crystal  space group  case  functional  remark  result  expt.
In₂SbAs  P4̄m2  -  revPBE+D3(BJ)  -  theoretical band gap 0.00 eV  InAs0.50Sb0.50 (alloy, zinc blende, F-43m): band gap = 0.11 eV (film, 5 K, magneto-infrared transmission)
CoPtB  Fmmm  -  PBE  doubtful: it includes the strain energy of another functional's geometry  formation energy 0.01 eV/atom  -
SnGeO₄  Cmmm  at 5 GPa  PBEsol  -  volume 10.5 Å³/atom  -
Au₃InO₂  Pmma  +2.25% [001] uniaxial strain  r2SCAN  -  lattice constant a 7.524 Å; lattice constant b 6.097 Å; lattice constant c 5.071 Å; density 10.53 g/cm³; mean distance to the nearest neighbour 2.095 Å; shortest distance from In to its first shell of neighbours 2.388 Å  -
pyrite-type PdS₂  Pa3̄  -  PBE  doubtful: the cell is unstable against strain in DFT  elastic constant C11 82.51 GPa; elastic constant C12 98.78 GPa; elastic constant C44 32.39 GPa  -
AlNi  P6̄m2  -  PBE  without LO-TO splitting  highest zone-center phonon 358 cm-1  -
smithsonite (ZnCO3)  R-3c  -  SevenNet-l3i5 (machine-learned potential)  -  volume 9.8 Å³/atom  volume = 9.39 Å³/atom (diffraction)
WTaCN  R3m  -  PET-MAD-S 1.6 (machine-learned potential)  without LO-TO splitting  highest zone-center phonon 727 cm-1  -
CaSrTe₂  P4/mmm  -  r2SCAN  -  elastic Debye temperature 232.4 K  -
ZnSiO₃  C2/m  +2% [010] uniaxial strain  PET-MAD-S 1.6+D3(BJ) (machine-learned potential)  -  energy relative to the unstrained cell 3.497 meV/atom; uniaxial stress, positive in tension 5.904 GPa  -
WSiC₂  P3m1  P3m1-type order, 25% pairs of dissimilar atoms  PBE  -  density of states within about 0.4 eV of the Fermi level 0.338 states/eV per atom  -
rock-salt ScN  Fm3̄m  -2.4% [110] uniaxial strain  SCAN  -  energy relative to the unstrained cell 9.929 meV/atom; uniaxial stress, positive in tension -11.06 GPa  -
Ga2In2AsSb3  Pm  -2% biaxial strain in the (100) plane  r2SCAN  -  volume 29.5 Å³/atom  -
SnCoAg₂  Pmm2  -  PBE  -  density of states within about 0.2 eV of the Fermi level 0.748 states/eV per atom; spin polarisation near the Fermi level -56.12 %; largest spin moment on one atom 1.506 μB  -
Mg4CaO5  Immm  -  LDA  -  electron effective mass 0.37 m_e  -
PbHfO2S  P4/mmm  -  MACE-MPA-0 (machine-learned potential)  -  volume 18.0 Å³/atom  -
CuTh₂  I4/mcm  -  PBEsol  -  elastic constant C44 38.34 GPa; Poisson's ratio (Hill average) 0.320; longitudinal speed of sound in a polycrystal 3.260 km/s; transverse speed of sound in a polycrystal 1.677 km/s; elastic Debye temperature 192.8 K  -
Ni₂Rb₃KO₄  Amm2  (001) biaxial strain, ε = -1.2%  HSE06  -  largest spin moment on one atom 1.414 μB  -
Pb₆S₃SeTe₂  P3m1  -  HSE06  -  theoretical band gap 1.33 eV  -
HfSTe  P6̄m2  -  PBE+D3(BJ)  -  density 7.639 g/cm³; mean distance to the nearest neighbour 2.724 Å; lattice constant a 3.612 Å; lattice constant c 13.02 Å; mean distance from the Hf site to its 6 nearest neighbours 2.724 Å  -
RuSrO₃  Cmcm  at 10 GPa  PBEsol  -  lattice constant a 3.167 Å; lattice constant b 9.710 Å; lattice constant c 7.324 Å; density 6.979 g/cm³; mean distance to the nearest neighbour 2.061 Å; shortest distance from O to its first shell of neighbours 1.912 Å  RuSrO3 (orthorhombic, Pnma) at ambient pressure: density = 6.484 g/cm³
Ba₃Si₆N₂O₁₂  P3̄  uniaxially strained by +2% along [11̄00], zero transverse strain  PBEsol  -  electron effective mass 0.46 m_e  -
Al₂GaInP₄  P3m1  (0001) biaxial strain, ε = -1.5%  PET-OMat-S (machine-learned potential)  without LO-TO splitting  highest zone-center phonon 440 cm-1  -
VTi₂WO₈  C2/m  (010) biaxial strain, ε = +1%  PBE  -  density of states within about 0.4 eV of the Fermi level 0.466 states/eV per atom; spin polarisation near the Fermi level 50.99 %; largest spin moment on one atom 1.773 μB; energy relative to the unstrained cell 2.234 meV/atom; mean in-plane stress, positive in tension 3.514 GPa  -